ordered Si0.5Ge0.25Sn0.25 (space group P-4m2), biaxial ε∥ = -1%, (110) plane by r2SCAN -> lattice parameter along the a axis 4.077 Å, c 5.742 Å, crystallographic density Dx 4.307 g/cm3, ⟨dNN⟩ 2.464 Å, shortest bond length from Sn to its first coordination sphere 2.557 Å, maximum first-shell Sn–neighbour separation r_max 2.557 Å
ordered In0.5GaAl0.5O3 (space group R3), biaxial ε∥ = -2.4%, (0001) plane by PBEsol -> lattice parameter along the a axis 4.956 Å, c 13.90 Å, crystallographic density Dx 6.355 g/cm3, ⟨dNN⟩ 1.912 Å, shortest bond length from O to its first coordination sphere 1.888 Å, maximum first-shell O–neighbour separation r_max 2.246 Å
TiWRu2 (space group P4/mmm), biaxial ε∥ = -3%, (001) plane by PBEsol -> lattice parameter along the a axis 2.868 Å, c 6.801 Å, crystallographic density Dx 12.87 g/cm3, ⟨dNN⟩ 2.611 Å, shortest bond length from W to its first coordination sphere 2.722 Å, maximum first-shell W–neighbour separation r_max 3.400 Å
Ge3Hf3N8 (space group P-6), biaxial ε∥ = -1%, (0001) plane by r2SCAN -> lattice parameter along the a axis 8.426 Å, c 3.274 Å, crystallographic density Dx 7.138 g/cm3, ⟨dNN⟩ 1.896 Å, shortest bond length from Ge to its first coordination sphere 1.831 Å, maximum first-shell Ge–neighbour separation r_max 1.908 Å
ordered Si0.5Ge0.5 (space group P21/m) by PBE -> lattice parameter along the a axis 5.599 Å, cell parameter along the b axis 3.973 Å, c 7.944 Å, crystallographic density Dx 3.785 g/cm3, ⟨dNN⟩ 2.398 Å, ∠(a, c) of the conventional cell 90.07 deg
lithium iron(III) diphosphate (LiFeP2O7) (space group P21), -3% uniaxial strain parallel to [001] by PBE (remark: not the ground state) -> lattice parameter along the a axis 4.957 Å, cell parameter along the b axis 8.334 Å, c 6.831 Å, crystallographic density Dx 2.929 g/cm3, ⟨dNN⟩ 1.612 Å, shortest bond length from P to its first coordination sphere 1.519 Å [measured: LiFeP2O7 (P21): a = 4.823, b = 8.081, c = 6.942 Å (powder, diffraction, on the paper's own axes)]
Li2Nb4O11 (space group C2/m), at 9 GPa by PBE+D3(BJ) -> lattice parameter along the a axis 14.70 Å, cell parameter along the b axis 3.716 Å, c 8.741 Å, crystallographic density Dx 4.673 g/cm3, ⟨dNN⟩ 1.821 Å, shortest bond length from Nb to its first coordination sphere 1.725 Å
LaPd2Ge2 (space group I4/mmm), at a pressure of 2 GPa by PBE -> lattice parameter along the a axis 4.380 Å, c 10.14 Å, crystallographic density Dx 8.480 g/cm3, ⟨dNN⟩ 2.686 Å, shortest bond length from La to its first coordination sphere 3.341 Å, maximum first-shell La–neighbour separation r_max 3.351 Å [measured: LaPd2Ge2 (CeAl2Ga2 type, I4/mmm) at ambient pressure: a = 4.338, c = 10.063 Å]
Pb2SnCd2S5 (space group R3m) by PBEsol -> lattice parameter along the a axis 4.014 Å, c 48.81 Å, crystallographic density Dx 6.716 g/cm3, ⟨dNN⟩ 2.792 Å
IrPtGeSi (space group Pm), biaxial ε∥ = +2.4%, (001) plane by PBE -> lattice parameter along the a axis 5.660 Å, cell parameter along the b axis 3.722 Å, c 6.078 Å, crystallographic density Dx 12.66 g/cm3, ⟨dNN⟩ 2.453 Å, shortest bond length from Si to its first coordination sphere 2.408 Å
β-MnO2 (space group P42/mnm), +2.4% biaxial strain in the (001) plane by PBEsol -> lattice parameter along the a axis 4.476 Å, c 2.784 Å, crystallographic density Dx 5.178 g/cm3, ⟨dNN⟩ 1.869 Å, shortest bond length from O to its first coordination sphere 1.869 Å, maximum first-shell O–neighbour separation r_max 1.918 Å [measured: unstrained MnO2 (pyrolusite, P42/mnm): a = 4.388, c = 2.865 Å (298 K, X-ray diffraction), density 5.03 g/cm³ (298 K)]
ordered Na0.5Li0.5AsF6 (space group R-3m), at a pressure of 1.5 GPa by PBE -> lattice parameter along the a axis 5.448 Å, c 27.63 Å, crystallographic density Dx 2.861 g/cm3, ⟨dNN⟩ 1.811 Å, shortest bond length from F to its first coordination sphere 1.763 Å, maximum first-shell F–neighbour separation r_max 1.766 Å
2H-molybdenum(IV) telluride (space group P63/mmc), biaxial ε∥ = -2%, (0001) plane by rev-vdW-DF2 -> lattice parameter along the a axis 3.463 Å, c 14.21 Å, crystallographic density Dx 7.898 g/cm3, ⟨dNN⟩ 2.719 Å, shortest bond length from Mo to its first coordination sphere 2.719 Å, maximum first-shell Mo–neighbour separation r_max 2.719 Å [measured: unstrained MoTe2 (P63/mmc): density 7.7 g/cm³; unstrained MoTe2 (trigonal prismatic coordination, P63/mmc): a = 3.517 Å]
VGeSi (space group Fdd2), +1.5% uniaxial strain parallel to [100] by r2SCAN -> lattice parameter along the a axis 4.709 Å, cell parameter along the b axis 8.446 Å, c 8.218 Å, crystallographic density Dx 6.164 g/cm3, ⟨dNN⟩ 2.502 Å, shortest bond length from Ge to its first coordination sphere 2.495 Å
KErMnO4 (space group P4/nmm) by PBE+U -> lattice parameter along the a axis 3.784 Å, c 12.78 Å
InGa3Sb4 (space group P3m1), +3% biaxial strain in the (0001) plane by PBEsol -> lattice parameter along the a axis 4.513 Å, c 14.27 Å, crystallographic density Dx 5.351 g/cm3, ⟨dNN⟩ 2.693 Å, shortest bond length from Ga to its first coordination sphere 2.663 Å, maximum first-shell Ga–neighbour separation r_max 2.728 Å
Pd5PtGe3 (space group Amm2), biaxial ε∥ = -1.5%, (001) plane by PBEsol -> lattice parameter along the a axis 3.433 Å, cell parameter along the b axis 11.34 Å, c 6.804 Å, crystallographic density Dx 11.85 g/cm3, ⟨dNN⟩ 2.505 Å, shortest bond length from Ge to its first coordination sphere 2.448 Å
ordered Mg0.5Zn0.5O (space group P3m1) by r2SCAN -> lattice parameter along the a axis 2.998 Å, c 14.65 Å, crystallographic density Dx 5.314 g/cm3, ⟨dNN⟩ 2.110 Å, shortest bond length from Zn to its first coordination sphere 2.128 Å, maximum first-shell Zn–neighbour separation r_max 2.137 Å
chromium monoboride (CrB) (space group Cmcm) by PBEsol -> lattice parameter along the a axis 2.892 Å, cell parameter along the b axis 7.774 Å, c 2.894 Å, crystallographic density Dx 6.411 g/cm3, ⟨dNN⟩ 1.953 Å, shortest bond length from Cr to its first coordination sphere 2.139 Å [measured: a = 2.969, b = 7.858, c = 2.932 Å (diffraction, on the paper's own axes), density 6.11 g/cm³ (orthorhombic, X-ray density)]
ordered Zr0.5Ti0.5GeSi (space group F222), biaxial ε∥ = -1.5%, (001) plane by PBE -> lattice parameter along the a axis 4.994 Å, cell parameter along the b axis 8.556 Å, c 8.979 Å, crystallographic density Dx 5.896 g/cm3, ⟨dNN⟩ 2.655 Å, shortest bond length from Si to its first coordination sphere 2.643 Å
NaBiSTe (space group Pmm2) by PBE -> lattice parameter along the a axis 4.363 Å, cell parameter along the b axis 5.830 Å, c 13.47 Å, crystallographic density Dx 5.692 g/cm3, ⟨dNN⟩ 2.881 Å
Co2InVO6 (space group Cmcm) by PBE+U -> lattice parameter along the a axis 8.115 Å, cell parameter along the b axis 12.41 Å, c 5.600 Å
MnSiCO (space group Cm) by PBE -> lattice parameter along the a axis 5.346 Å, cell parameter along the b axis 3.145 Å, c 5.382 Å, crystallographic density Dx 4.076 g/cm3, ⟨dNN⟩ 1.858 Å, ∠(a, c) of the conventional cell 90.21 deg
Hf2NbVO8 (space group Cmm2), -1% uniaxial strain parallel to [100] by PBEsol -> lattice parameter along the a axis 6.610 Å, cell parameter along the b axis 6.713 Å, c 6.233 Å, crystallographic density Dx 7.551 g/cm3, ⟨dNN⟩ 1.992 Å, shortest bond length from O to its first coordination sphere 1.939 Å